{"compound": "ordered Sn0.5Ge0.5O", "space_group": "P4/nmm", "method": "rev-vdW-DF2", "volume [Å³ per atom]": 16.0}
{"compound": "Ge2Sc2Te5", "space_group": "P-3m1", "system": "+0.75% [0001] uniaxial strain", "method": "rev-vdW-DF2", "volume [Å³ per atom]": 28.7}
{"compound": "NbWO5", "space_group": "I4mm", "system": "pressurized to 3 GPa", "method": "PET-OMat-S (machine-learned potential)", "volume [Å³ per atom]": 18.8}
{"compound": "2H-SiC", "space_group": "P63mc", "system": "-1.5% uniaxial strain along [11-20]", "experiment": "unstrained SiC (P63mc): volume = 10.34 Å³/atom (diffraction)", "method": "Tersoff (force field)", "volume [Å³ per atom]": 10.3}
{"compound": "Mg8FeCoO10", "space_group": "Cm", "method": "PBE+U", "volume [Å³ per atom]": 12.3}
{"compound": "ordered Si0.5Ge0.5", "space_group": "Pmma", "system": "-2% biaxial strain parallel to (100)", "method": "rSCAN", "volume [Å³ per atom]": 20.8}
{"compound": "SrZrN2", "space_group": "R-3m", "system": "-0.8% biaxial strain parallel to (0001)", "method": "LDA", "volume [Å³ per atom]": 13.7}
{"compound": "LuScTa2O8", "space_group": "P2", "system": "+0.75% [001] uniaxial strain", "method": "PBE", "volume [Å³ per atom]": 12.5}
{"compound": "ordered Hf0.5Zr0.5O2", "space_group": "P-4m2", "method": "PET-OMat-S+D3(BJ) (machine-learned potential)", "volume [Å³ per atom]": 11.2}
{"compound": "NbAl2", "space_group": "I4/mmm", "system": "pressurized to 9 GPa", "method": "r²SCAN", "volume [Å³ per atom]": 15.3}
{"compound": "TaNbVC2", "space_group": "R3m", "method": "PET-OMAD-S (machine-learned potential)", "volume [Å³ per atom]": 11.7}
{"compound": "FePt3", "space_group": "P4/mmm", "system": "-1.6% [001] uniaxial strain", "experiment": "unstrained FePt3 (Pm-3m): volume = 14.42 Å³/atom (diffraction)", "method": "PBEsol", "volume [Å³ per atom]": 14.2}
{"compound": "FeNiP", "space_group": "P-62m", "method": "PET-OMat-S (machine-learned potential)", "volume [Å³ per atom]": 11.0}
{"compound": "ordered SnSe0.75Te0.25", "space_group": "R-3m", "method": "PBE", "volume [Å³ per atom]": 29.4}
{"compound": "NiAs-type AlP", "space_group": "P63/mmc", "method": "GFN1-xTB (tight binding)", "volume [Å³ per atom]": 17.6}
{"compound": "hexagonal Mn5Si3", "experiment": "volume = 12.38 Å³/atom (diffraction)", "method": "vdW-DF-C09", "remark": "doubtful", "volume [Å³ per atom]": 11.1}
{"compound": "Nb2CuAl", "space_group": "Pmmm", "system": "+2% biaxial strain parallel to (001)", "method": "PBEsol", "volume [Å³ per atom]": 15.7}
{"compound": "Pt2Bi3Sb", "space_group": "P21", "method": "PET-OMAD-S (machine-learned potential)", "volume [Å³ per atom]": 24.6}
{"compound": "Ga2AlP2Sb", "space_group": "P3m1", "method": "r²SCAN", "volume [Å³ per atom]": 23.2}
{"compound": "ordered W0.5Mo0.5S2", "space_group": "P-3m1", "system": "-0.5% biaxial strain parallel to (0001)", "method": "GFN1-xTB (tight binding)", "remark": "doubtful: it relaxed to a cell whose proportions differ from the given one's by over 8%", "volume [Å³ per atom]": 17.1}
{"compound": "BN", "space_group": "P-6m2", "system": "-1% uniaxial strain along [11-20]", "experiment": "unstrained BN (F-43m): volume = 5.91 Å³/atom (diffraction)", "method": "LDA", "volume [Å³ per atom]": 8.3}
{"compound": "MoSeO4", "space_group": "P2/m", "system": "at 7.5 GPa", "method": "PET-OMat-S (machine-learned potential)", "volume [Å³ per atom]": 11.5}
{"compound": "BiSb3Se2Te4", "space_group": "Cm", "system": "+1.6% biaxial strain parallel to (001)", "method": "PBEsol", "volume [Å³ per atom]": 31.1}
{"compound": "InGaNSb", "space_group": "P3m1", "system": "+3% biaxial strain parallel to (0001)", "method": "PBE", "volume [Å³ per atom]": 23.7}
{"compound": "InAlO3", "space_group": "R-3c", "method": "PBE", "volume [Å³ per atom]": 10.3}
{"compound": "Cs3Bi2", "space_group": "C2/c", "experiment": "volume = 50.91 Å³/atom (293 K, diffraction)", "method": "PBE", "volume [Å³ per atom]": 53.6}
{"compound": "Au5AgSn6", "space_group": "P-3m1", "method": "PBE", "volume [Å³ per atom]": 23.7}
{"compound": "MgZn3O4", "space_group": "P3m1", "system": "+2% uniaxial strain along [0001]", "method": "PET-MAD-S 1.6 (machine-learned potential)", "volume [Å³ per atom]": 11.9}
{"compound": "ordered Zr0.75Ti0.25Si", "space_group": "Pm", "method": "PBEsol", "volume [Å³ per atom]": 16.7}
{"compound": "LiLaVO4", "space_group": "P4/nmm", "system": "ferromagnetically ordered", "method": "PBEsol+U", "remark": "doubtful: it relaxed to a cell whose proportions differ from the given one's by over 8%", "volume [Å³ per atom]": 11.6}
{"compound": "Fe3Pt4Ni5", "space_group": "Pmmm", "system": "+2.4% [001] uniaxial strain", "method": "EAM (force field)", "volume [Å³ per atom]": 12.0}
{"compound": "KGeI2Br", "space_group": "P4/mmm", "method": "SevenNet-0 (machine-learned potential)", "volume [Å³ per atom]": 38.7}